Calculated properties

At the GGA-PBEsol level, Pd2CuAl3 (P4/mmm) shows a volume of 13.8 Å³ per atom.

According to r²SCAN, the (110) facet of RhTiAs (F-43m, no. 216) (8.2 Å thick film) has an electron affinity of 3.98 eV.

At the HSE level, IrPt3Sb8 (R-3) shows a formation energy of -0.58 eV per atom.

At the GGA-PBEsol level, the (001) facet of ordered W0.6Mo0.4Ge0.4Si1.6 (C2/m, no. 12) (11.4 Å thick film) shows a surface energy of 2.47 J/m².

At the GGA-PBEsol level, Te-site Sb (site 2 of 2) in In3Y2LaTe6 (C2/m, no. 12) (sublattice concentration 1/18) shows a substitution energy of 1.04 eV.

At the HSE03 level, a (110)-oriented slab of Cu3Ag (~8 Å thick ({100} of the parent cubic lattice)) (remark: doubtful) shows a work function of 4.22 eV.

At the r²SCAN level, ordered Ga0.75Al0.25P (P3m1, no. 156) shows a lattice constant a of 3.849 Å and a lattice constant c of 25.37 Å.

According to HSE, the (0001) facet of Al2HfSc4 (R-3m, no. 166) (14.5 Å thick film) has a calculated band gap of 0.00 eV.

According to N12-SX, the (10-10) surface of 2H-CuAlO2 (P63/mmc) (12.3 Å film) has a calculated band gap of 2.91 eV.

According to r²SCAN+rVV10, Cu4Ni4Pd (I4/mmm, no. 139) has a volume of 11.3 Å³ per atom.

According to GGA-PBEsol, the (001) surface of TlIO4 (I41/a) (12.6 Å film) has an electron affinity of 5.45 eV.

At the N12 level, the (100) facet of Rh2LaSi2 (I4/mmm, no. 139) (6.1 Å thick film) shows a work function of 3.58 eV.

According to PBEsol+DMFT, vanadium dioxide (I4/m, no. 87) has a largest lasting moment of a d shell in the paramagnet of 0.732 μB, a largest instantaneous moment of a d shell of 1.590 μB and a mass enhancement of the quasiparticles of 2.124.

At the GGA-PBEsol level, Ge-site Sb (next to 3 Ge, 2 Ni, 2 Pd and 2 Zr) in NiPdZr2Ge4 (Pm, no. 6) (sublattice concentration 1/16) shows a density of states within about 0.4 eV of the Fermi level of 0.399 states/eV per atom.

At the GGA-PBEsol level, TiAlIr2Co4 (Pmm2) shows a density of states within about 0.4 eV of the Fermi level of 1.247 states/eV per atom, a spin polarisation near the Fermi level of -28.06 % and a largest spin moment on one atom of 1.102 μB.

At the GGA-PBEsol level, the (001) surface of Pd2Au3In2 (C2/m) (13.2 Å film) (remark: doubtful) shows a density of states within about 0.2 eV of the Fermi level of 0.314 states/eV per atom.

According to GGA-PBEsol, a neutral vacancy on the C sublattice in cesium carbonate (P21/c, no. 14) (cell size N_atoms = 24) has a mean outward shift of the defect site's first shell of neighbours of -0.470 Å and a largest shift of a host atom of 1.702 Å.

According to AM05, SbFeO2F2 (C2/c) has a largest spin moment on one atom of 3.971 μB.

At the GGA-PBEsol level, neutral Ag on the Ga site in GaAgSe2O8 (C2/m, no. 12) (cell size N_atoms = 48) (remark: doubtful: the moment doesn't fit the electron count, so bands are partly filled on this k-mesh) shows a net spin moment of the cell of 1.529 μB and a largest spin moment on one atom of 0.435 μB.

According to HISS, the (110) facet of AlPd2 (I4/mmm, no. 139) (14.5 Å thick film) (remark: doubtful: it includes the strain energy of another functional's geometry) has a surface energy of 1.50 J/m².

At the LDA level, the (100) facet of C54 Al2Ru (3.5 Å thick film) (remark: doubtful: it includes the strain energy of another functional's geometry) shows a surface energy of 2.34 J/m².

At the r²SCAN level, beta-CuCNS (R3m, no. 160) shows a volume of 17.0 Å³ per atom. In the lab, CuCNS (Pbca) shows a volume of 16.53 Å³/atom (diffraction).

At the r²SCAN level, P-site Si (site 1 of 2) in ordered InP0.5As0.25Sb0.25 (I-4, no. 82) (sublattice concentration 1/10) shows a substitution energy of 1.69 eV.

At the HSE12 level, Sc-site In in scheelite scandium vanadate (sublattice concentration 1/4) shows a calculated widest gap near the Fermi level of 4.410 eV and a calculated gap between filled and empty levels of 4.410 eV. In the lab, undoped ScVO4 (I41/amd) shows an optical gap of 3.49 eV (77 K, lowest band of the luminescence excitation spectrum).

According to HSEsol, a neutral As interstitial in PbPtAsO6 (P312, no. 149) (cell size N_atoms = 27) has a density of states within about 0.4 eV of the Fermi level of 0.000 states/eV per atom.

According to r²SCAN, AlGaSc (Pnma, no. 62) has a formation energy of -0.61 eV per atom.

At the HSE level, a neutral Se vacancy in CdZn2SeTe2 (C222) (24-atom cell) shows a calculated gap between filled and empty levels of 0.000 eV.

According to r²SCAN, N-site P in Zr5Ge3N (P63/mcm, no. 193) (sublattice concentration 1/4) has a lattice constant a of 8.024 Å, a lattice constant c of 5.761 Å, a mean distance from the doped site to its 6 nearest neighbours of 2.539 Å and a change in volume per atom of 2.503 %.

According to MS-B86bl, the (110) facet of Al2AgTi (P4mm, no. 99) (4.2 Å thick film) has a work function of 3.98 eV.

According to rVV10, Mn3RhTe8 (R-3m, no. 166) (remark: without LO-TO splitting) has a highest zone-center phonon frequency of 223 cm⁻¹.

According to GGA-PBEsol, AgTiZr (I4mm, no. 107) has a formation energy of -0.09 eV per atom.

According to HSE, the (11-20) facet of SnGaBaH (P3m1, no. 156) (6.8 Å thick film) (remark: doubtful: the cells may differ in a second way, such as a distortion that only some of them made, so their differences needn't come from the stated change) has a calculated smallest direct gap of 0.777 eV.